First-principles data

LDA predicts that Ga2FeMoGe2 (#115) (under uniaxial strain of +1.6% in the [100] direction) has a c-axis lattice parameter of 5.751 angstrom, a density of 7.928 g/cm^3, a nearest-neighbor distance averaged over all atoms of 2.487 angstrom, a d_min(Fe–first shell) of 2.525 angstrom, a longest Fe bond length in the first coordination shell of 2.820 angstrom and a strain averaged over the two transverse directions of -0.579 %.
PBE gives β-quartz germanium dioxide (at 6 GPa) (remark: doubtful) a c-axis lattice parameter of 5.957 angstrom, a nearest-neighbor distance averaged over all atoms of 1.732 angstrom and a mean distance between the germanium site and the 4 closest atoms of 1.732 angstrom.
PBE gives Ni2Pt5CoFe2 (#99) ((100) plane strained biaxially by +0.5%) a c-axis lattice parameter of 18.64 angstrom, a density of 15.27 g/cm^3, a nearest-neighbor distance averaged over all atoms of 2.669 angstrom, a d_min(Pt–first shell) of 2.642 angstrom, a longest Pt bond length in the first coordination shell of 2.727 angstrom and a lattice strain perpendicular to the (100) planes of -0.325 %.
PBE gives Ta2V3CN4 (P3m1) (-1.2% biaxial strain in the (10-10) plane) a c-axis lattice parameter of 13.57 angstrom, a density of 10.09 g/cm^3, a nearest-neighbor distance averaged over all atoms of 2.103 angstrom, a d_min(V–first shell) of 2.067 angstrom, a longest V bond length in the first coordination shell of 2.138 angstrom and a lattice strain perpendicular to the (10-10) planes of 0.656 %.
PBE gives smithsonite (zinc carbonate) (#167) ((10-10) plane strained biaxially by +3%) a c-axis lattice parameter of 15.70 angstrom, a density of 4.108 g/cm^3, a nearest-neighbor distance averaged over all atoms of 1.459 angstrom, a d_min(Zn–first shell) of 2.103 angstrom, a longest Zn bond length in the first coordination shell of 2.244 angstrom and a lattice strain perpendicular to the (10-10) planes of -2.133 %. When unstrained ZnCO3 (R-3c) is measured, the density is 4.42 g/cm³. When unstrained ZnCO3 (smithsonite, R-3c) is measured, a = 4.656, c = 15.027 Å.
PBEsol predicts that alpha-gallium arsenate ((10-10) plane strained biaxially by -0.8%) has a c-axis lattice parameter of 11.40 angstrom, a density of 4.207 g/cm^3, a nearest-neighbor distance averaged over all atoms of 1.728 angstrom, a d_min(O–first shell) of 1.705 angstrom, a longest O bond length in the first coordination shell of 1.843 angstrom and a lattice strain perpendicular to the (10-10) planes of 0.715 %. Measurements on unstrained GaAsO4 (P3121) find a = 4.997, c = 11.386 Å (experimental value quoted from Cambon et al.). Measurements on unstrained GaAsO4 (hexagonal, P3121) find a density of 4.2 g/cm³.
PBE gives Al2CuCo (#160) ((10-10) plane strained biaxially by +2%) a c-axis lattice parameter of 25.19 angstrom, a density of 5.340 g/cm^3, a nearest-neighbor distance averaged over all atoms of 2.519 angstrom, a d_min(Al–first shell) of 2.456 angstrom, a longest Al bond length in the first coordination shell of 2.910 angstrom and a lattice strain perpendicular to the (10-10) planes of -2.002 %.
r2SCAN predicts that Al5CuW2 (#123) (under uniaxial strain of +0.8% in the [100] direction) has a c-axis lattice parameter of 8.173 angstrom, a density of 8.106 g/cm^3, a nearest-neighbor distance averaged over all atoms of 2.664 angstrom, a d_min(Cu–first shell) of 2.664 angstrom, a longest Cu bond length in the first coordination shell of 2.722 angstrom and a strain averaged over the two transverse directions of -0.254 %.
PBE predicts that Sr2RuSnO6 (I4/m) (+0.5% biaxial strain in the (100) plane) (remark: not the ground state) has a c-axis lattice parameter of 8.236 angstrom, a density of 6.144 g/cm^3, a nearest-neighbor distance averaged over all atoms of 2.136 angstrom, a d_min(Ru–first shell) of 1.993 angstrom, a longest Ru bond length in the first coordination shell of 2.040 angstrom and a lattice strain perpendicular to the (100) planes of -0.455 %.
r2SCAN predicts that RuV2CoO6 (#146) ((0001) plane strained biaxially by +2%) (remark: doubtful: the run may have ended in a false, metastable or unconverged electronic or spin state) has a c-axis lattice parameter of 13.46 angstrom, a density of 6.049 g/cm^3, a nearest-neighbor distance averaged over all atoms of 1.950 angstrom, a d_min(Co–first shell) of 1.940 angstrom, a longest Co bond length in the first coordination shell of 1.988 angstrom and a lattice strain perpendicular to the (0001) planes of -5.009 %.
PBE gives BiTaNa2O6 (#123) (under uniaxial strain of +1% in the [100] direction) a c-axis lattice parameter of 8.167 angstrom, a density of 6.437 g/cm^3, a nearest-neighbor distance averaged over all atoms of 2.171 angstrom, a d_min(Bi–first shell) of 2.038 angstrom, a longest Bi bond length in the first coordination shell of 2.131 angstrom and a strain averaged over the two transverse directions of -0.096 %.
PBEsol predicts that silver indium telluride (#160) ((11-20) plane strained biaxially by -1.6%) has a c-axis lattice parameter of 19.03 angstrom, a density of 7.545 g/cm^3, a nearest-neighbor distance averaged over all atoms of 2.835 angstrom, a d_min(Te–first shell) of 2.759 angstrom, a longest Te bond length in the first coordination shell of 2.975 angstrom and a lattice strain perpendicular to the (11-20) planes of 2.130 %. Measurements on unstrained AgInTe2 (chalcopyrite, I-42d) find a density of 6.12 g/cm³ (X-ray).
PBEsol gives ZnHgSiSe2S2 (#81) ((110) plane strained biaxially by -1.5%) a c-axis lattice parameter of 11.16 angstrom, a density of 5.503 g/cm^3, a nearest-neighbor distance averaged over all atoms of 2.286 angstrom, a d_min(Se–first shell) of 2.286 angstrom, a longest Se bond length in the first coordination shell of 2.626 angstrom and a lattice strain perpendicular to the (110) planes of 0.769 %.
PBEsol gives NiCo2Ti (#123) ((100) plane strained biaxially by -0.8%) a c-axis lattice parameter of 3.510 angstrom, a density of 8.421 g/cm^3, a nearest-neighbor distance averaged over all atoms of 2.486 angstrom, a d_min(Co–first shell) of 2.486 angstrom, a longest Co bond length in the first coordination shell of 2.511 angstrom and a lattice strain perpendicular to the (100) planes of 0.922 %.
PBE predicts that NiFe5 (#166) ((11-20) plane strained biaxially by -0.8%) has a c-axis lattice parameter of 18.83 angstrom, a density of 6.815 g/cm^3, a nearest-neighbor distance averaged over all atoms of 2.360 angstrom, a d_min(Ni–first shell) of 2.370 angstrom, a longest Ni bond length in the first coordination shell of 2.385 angstrom and a lattice strain perpendicular to the (11-20) planes of 1.196 %.
PBE predicts that Zn5Er (#191) (under uniaxial strain of -1.5% in the [0001] direction) has a c-axis lattice parameter of 4.172 angstrom. In the lab, unstrained Zn5Er (P6/mmm) shows a = 5.388, c = 4.185 Å (diffraction).